Calculated properties

We ran GGA-PBEsol on TlScF6 (R-3, no. 148) (under 10 GPa pressure) and found that its computed direct band gap is 4.114 eV.
We ran HSE on NiCuAl (Cmcm, no. 63) (+1.2% isotropic strain within the (010) plane) and found that its computed bandgap energy is 0.00 eV.
When Sr4Li3AgAs4 (Imm2, no. 44) is calculated with GGA-PBEsol (remark: doubtful), the conduction-band effective mass is 0.36 m₀.
When Nb4MoAl (P4/mmm, no. 123) is calculated with PET-MAD-S 1.6 (machine-learned potential), the E_form is -0.10 eV/atom.
When TiMoSi2C4 (P3m1, no. 156) (under 4 GPa pressure) is calculated with r²SCAN, the mean density of states in a window of roughly ±0.2 eV centred on EF is 0.221 states/eV per atom.
We ran r²SCAN on Sc2MgO4 (R3m, no. 160) and found that its computed bandgap energy is 3.41 eV.
We ran GFN1-xTB (tight binding) on 3R-tungsten disulphide (+2.4% [11-20]/[1-100] shear strain) (remark: without LO-TO splitting) and found that its maximum zone-center phonon frequency (no LO-TO splitting) is 445 cm^-1. When WS2 (P63/mmc) is measured, the highest zone-centre phonon is 438 cm⁻¹ (at 300 K, by infrared reflectance, on a pressed pellet).
When monteponite (cadmium(II) oxide) (+2.4% isotropic strain within the (001) plane) is calculated with r²SCAN, the cell volume per atom is 13.3 Å3/atom. In experiments on unstrained CdO (Fm-3m), the volume is 12.95 Å³/atom (diffraction).
When HfZn7 (Fm-3m, no. 225) is calculated with r²SCAN, the volumetric mass density is 8.449 g/cm^3, the mean distance to the closest neighbouring atom is 2.806 Å, the lattice constant a is 7.938 Å and the average nearest-neighbor distance at the 12-coordinate Zn site is 2.806 Å.
We ran GGA-PBEsol on PdRhIn2 (Fm-3m, no. 225) and found that its cell volume per atom is 16.7 Å3/atom.
When Y2CuTe (R3m, no. 160) is calculated with r²SCAN, the resistivity–mean free path product in the basal plane is 20.82 10⁻¹⁶ Ω m² and the (ρλ)_c is 17.27 10⁻¹⁶ Ω m².
When diamond cubic tin (+4.5% isotropic strain within the (001) plane) is calculated with PET-MAD-S 1.6 (machine-learned potential), the cell volume per atom is 37.0 Å3/atom. Experiment gives unstrained Sn (Fd-3m) a volume of 34.19 Å³/atom (diffraction).
When Pt4SiGe (Imma) is calculated with WC (remark: doubtful: it includes the strain energy of another functional's geometry), the E_form is -0.45 eV/atom.
When AgSn3 (P4/mmm) is calculated with HSEsol+SOC, the lowest zone-center optical phonon frequency (negative if imaginary) is -27.90 cm^-1.
When NaLi2Sb (R3m) is calculated with MACE-MPA-0 (machine-learned potential), the single-crystal elastic constant C44 is 7.73 GPa, the νH is 0.229, the polycrystalline longitudinal sound velocity is 4.100 km s⁻¹, the isotropic aggregate VS is 2.430 km s⁻¹ and the ΘD (elastic) is 272.5 K.
When PtRh2 (Cmcm, no. 63) is calculated with HSE (remark: doubtful: it includes the strain energy of another functional's geometry), the E_form is 0.11 eV/atom.
We ran DFT-LDA on NiAl7 (Fm-3m, no. 225) (in the TiAl7 lattice) and found that its net magnetization is 0.00 μB per atom.
When SnGe3 (R-3m, no. 166) (uniaxially strained by +1% along [11-20]) is calculated with GGA-PBEsol, the mean density of states in a window of roughly ±0.2 eV centred on EF is 0.061 states/eV per atom, the E(ε) − E(0) is 0.693 meV per atom and the uniaxial stress σ (positive in tension) is 0.875 GPa.
We ran MACE-MPA-0 (machine-learned potential) on Hf3Ni6Zn2Ga (Immm, no. 71) and found that its arithmetic mean of the Voigt and Reuss shear moduli is 28.13 GPa, its Young's modulus E in the Hill approximation is 79.37 GPa, its νH is 0.411, its polycrystalline longitudinal sound velocity is 4.154 km s⁻¹, its isotropic aggregate VS is 1.617 km s⁻¹ and its ΘD (elastic) is 226.5 K.
When BeZnGe2P2As2 (P1, no. 1) is calculated with HSE, the computed bandgap energy is 1.60 eV.
We ran SevenNet-0 (machine-learned potential) on Ta5Pt (C2/m, no. 12) and found that its cell volume per atom is 17.8 Å3/atom.
We ran r2SCAN+D4+SOC on φ-AgIn2 (I4/mcm, no. 140) (-4.5% isotropic strain within the (110) plane) and found that its cell volume per atom is 21.2 Å3/atom. When unstrained AgIn2 (I4/mcm) is measured, the volume is 22.17 Å³/atom (diffraction).
We ran AM05 on CaO (F-43m) and found that its cell volume per atom is 17.5 Å3/atom. As measured, CaO (Fm-3m) has a volume of 13.97 Å³/atom (293 K, diffraction).
We ran GGA-PBEsol on Cd3Mg2S4Se (R3m, no. 160) and found that its E_form is -0.93 eV/atom.